DFT results

HfNiSi (I-4m2) (biaxially strained by -0.75% in the ordered crystal's own (001) plane) was studied in PBE+rVV10L, where its computed maximum gap around the Fermi energy equals 0.629 eV and its computed HOMO-LUMO gap equals 0.629 eV. Within HSE06, WMoSSe3 (P3m1) is found to have a computed maximum gap around the Fermi energy of 1.117 eV and a computed HOMO-LUMO gap of 1.117 eV. Within r2SCAN, Sn replacing In (SnIn) in Sc2InN3 (P-3m1) (1 out of 8) is found to have a computed maximum gap around the Fermi energy of 1.167 eV and a computed HOMO-LUMO gap of 0.000 eV. Within HSE06, Mo4S3Se3Te2 (Pm) is found to have a computed maximum gap around the Fermi energy of 1.028 eV and a computed HOMO-LUMO gap of 1.028 eV. A 2D slab of GeSb2Se2Te2 was studied in PBE, where its computed maximum gap around the Fermi energy equals 0.462 eV and its computed HOMO-LUMO gap equals 0.462 eV. Within HSE06@PBE, neutral Hg on the Cd site (HgCd) in CdHgI4 (P-4m2) (supercell of 24 atoms) is found to have a computed maximum gap around the Fermi energy of 2.228 eV and a computed HOMO-LUMO gap of 2.228 eV. Within LDA, a neutral Ge vacancy in Ge2SiN4 (I-42d) (28-atom cell) is found to have a computed maximum gap around the Fermi energy of 1.899 eV and a computed HOMO-LUMO gap of 0.000 eV. Within HSE06@PBE, a neutral O-site vacancy (VO) (6-fold site) in A-type lanthanum sesquioxide (supercell of 30 atoms) is found to have a computed maximum gap around the Fermi energy of 4.038 eV and a computed HOMO-LUMO gap of 1.140 eV. When undoped La2O3 (P-3m1) is measured, the band gap is 5.5 eV. Within PBEsol, a neutral Xe interstitial in NaYbS2 (R-3m) (28-atom cell) (remark: 4f levels left out) is found to have a computed maximum gap around the Fermi energy of 1.873 eV and a computed HOMO-LUMO gap of 1.873 eV. Experimentally, undoped NaYbS2 (R-3m) has a band gap of 2.7 eV (optical absorption). Within HSE06@PBE, Ta2O5 (Pbam) is found to have a computed maximum gap around the Fermi energy of 4.829 eV and a computed HOMO-LUMO gap of 4.829 eV. When Ta2O5 (phase not stated) is measured, the band gap is 4.0 eV (approximate). Sb replacing Mo (SbMo) in MoWS4 (P-6m2) (doped at 1 in 4, biaxially strained by -1% in the (0001) plane) was studied in LDA (remark: doubtful: the k-points may have missed a band edge, or a crossing of bands), where its computed maximum gap around the Fermi energy equals 0.324 eV. Experimentally, undoped MoWS4 (alloy, P63/mmc) has a band gap of 1.4 eV (photoluminescence at ambient conditions). Cl substituting for Se (site 5 of 6) in Ga2Al2Se3S (P3m1) (1 in 18) was studied in HSE06, where its computed maximum gap around the Fermi energy equals 1.505 eV and its computed HOMO-LUMO gap equals 0.000 eV.